Computed values

Within r2SCAN, LiPtGaCl6 (P-31c) is found to have a mean atomic volume of 20.1 Å³ per atom. SnWO5 (I4mm) was studied in CHGNet 0.3.0 (machine-learned potential), where its mean atomic volume equals 19.1 Å³ per atom. W3N8 (Cmmm) (+0.5% biaxial strain in the (100) plane) was studied in PBE, where its mean atomic volume equals 12.4 Å³ per atom. Within r2SCAN, Co2RuO4 (Imma) is found to have a mean atomic volume of 10.0 Å³ per atom. Within PBE, ZnGePAs (I212121) is found to have a mean atomic volume of 21.9 Å³ per atom. In experiments on unstrained BaLaGaO4 (P212121), the volume is 15.42 Å³/atom (diffraction). Within PBE, BaLaGaO4 (I4mm) (+3% uniaxial strain along [001]) is found to have a mean atomic volume of 14.9 Å³ per atom. Within PET-OMAD-S (machine-learned potential), Ge7Si3 (R3m) (-3% uniaxial strain along [11-20]) is found to have a mean atomic volume of 21.5 Å³ per atom. Ge4S2SeTe (Cm) (+3% uniaxial strain along [001]) was studied in PET-OMAD-S (machine-learned potential), where its mean atomic volume equals 21.7 Å³ per atom.